First-principles data

NaSrP (space group No. 194) / PBEsol / net magnetization 0.0 μ_B/atom
SmZnGa (space group No. 194) / r2SCAN / cell volume per atom 21 Å³ per atom
Fe₃Ge₂Sb (space group No. 191) / r2SCAN / volumetric mass density 7.59 g cm⁻³ / signed distance to the hull of all other phases (positive above) 105 meV/atom / cohesive energy per atom 3.99 eV per atom / total density of states (TDOS) at E_F 0.30 per eV per atom
Ca₂(CN₂)Te (space group No. 12) / r²SCAN+rVV10 / volumetric mass density 3.39 g cm⁻³ / signed distance to the hull of all other phases (positive above) 41 meV/atom / cohesive energy per atom 5.34 eV per atom
Cs2CrSiN4 (space group F-43m) / derived from the RPA on formation and cohesion (on PBEsol's orbitals) / formation energy per nitrogen atom in the random phase approximation -1.07 eV
GdOs2Si2 (space group I4/mmm) / r2SCAN / volumetric mass density 11.70 g cm⁻³ / cohesive energy per atom 6.68 eV per atom / total density of states (TDOS) at E_F 0.54 per eV per atom
InAlO₃ (space group No. 194) / PBE / volumetric mass density 5.61 g cm⁻³ / signed distance to the hull of all other phases (positive above) 34 meV/atom / cohesive energy per atom 5.26 eV per atom
AgPb2Br5 (space group C2/c) / PBE / cell volume per atom 31 Å³ per atom; vs measured: volume = 29.22 Å³/atom (diffraction)
NaLiSiO3 (space group Cc) / r2SCAN / net magnetization 0.0 μ_B/atom
Tl₂Cu₂SnS₄ (space group No. 72) / PBE / calculated minimum direct band gap 0.60 eV
MnSc₂VO₆ (space group No. 146) / r2SCAN / formation energy per atom -3.1 eV per atom
CdSiP2 (space group I-42d) / HSE06 / calculated energy band gap 2.0 eV; vs measured: band gap = 2.1 eV (chalcopyrite, 77 K, pseudodirect)
post-perovskite Mn₂O₃ / r²SCAN+U / net magnetization 0.0 μ_B/atom
K₂ReCl₆ (space group No. 123) / HSE06 / cell volume per atom 28 Å³ per atom; vs measured: K2ReCl6 (Fm-3m): volume = 26.64 Å³/atom (diffraction)
LiOsWO₆ (space group No. 146) / r²SCAN+rVV10 / net magnetization 0.0 μ_B/atom
(C₄H₄N₂)(C₂I₂) (space group No. 2), window: 150 250 / r²SCAN+D4 / position of the strongest Raman peak between 150 and 250 cm⁻¹ 184 cm⁻¹ / differential Raman cross-section per unit volume of the most intense peak between 150 and 250 cm⁻¹ 511.2 10⁻⁹ per cm and steradian / total Raman scattering efficiency in the 150–250 cm⁻¹ range (excluding LO modes) 511.2 10⁻⁹ per cm and steradian / integrated intensity of the strongest Raman peak between 150 and 250 cm⁻¹ relative to the whole spectrum 26 % / maximum phonon frequency ω_max at the Gamma point (no NAC) 3180 cm⁻¹
FeNi (space group No. 141) / r2SCAN / net magnetization 1.8 μ_B/atom; vs measured: Fe0.5Ni0.5 (alloy, Fm-3m): saturation moment per atom = 1.65 μB (magnetisation)
K₃Au₂F₉ (space group No. 12) / PBEsol / calculated minimum direct band gap 0.99 eV
Ca2MgNi2 (space group P4/mbm) / r2SCAN / cell volume per atom 21 Å³ per atom
MnZnSn₂As₄ (space group No. 82) / r2SCAN / cell volume per atom 26 Å³ per atom
NaBeN (space group No. 194) / r²SCAN+rVV10 / volumetric mass density 2.59 g cm⁻³ / signed distance to the hull of all other phases (positive above) 67 meV/atom / cohesive energy per atom 3.98 eV per atom
FeTe (space group No. 131), transition: Néel / r²SCAN disordered spins, mean field / T_N^MFA (disordered-spin method) 182 K
Gd(OH)₃·H₂O (space group No. 4), compare: mixture / LDA against the same mixture / E(compound) − E(competing-phase mixture) in DFT-LDA 10 meV/atom
ZrICl (space group No. 12) / an optimally tuned hybrid (PBE-based) / optimally tuned short-range exact-exchange fraction 7.0 % / spread of the WF selected for tuning 7.25 Å²
Bi2GaAlO6 (space group Cm) / HSE06 / calculated energy band gap 3.2 eV
Gd₂Os₃Ir₆B₆ (space group No. 191) / r2SCAN (remark: the magnetic order is undecided) / net magnetization 0.8 μ_B/atom
NiSnS (space group P213) / PBE / volumetric mass density 6.69 g cm⁻³ / signed distance to the hull of all other phases (positive above) 9 meV/atom / cohesive energy per atom 4.05 eV per atom / total density of states (TDOS) at E_F 0.22 per eV per atom
alpha-BiB3O6 (space group C2) / an optimally tuned hybrid (PBE-based) / optimally tuned short-range exact-exchange fraction 36.6 % / spread of the WF selected for tuning 0.86 Å²
LiCoVO₄ (space group No. 74) / r2SCAN / net magnetization 0.0 μ_B/atom
YbBrF (space group P4/nmm) / PBE0 / calculated energy band gap 3.6 eV
Sr₃N₂Te (space group No. 11) / r2SCAN / cell volume per atom 25 Å³ per atom
ZnCr₂TeSe₃ (space group No. 44) / r2SCAN / formation energy per atom -0.8 eV per atom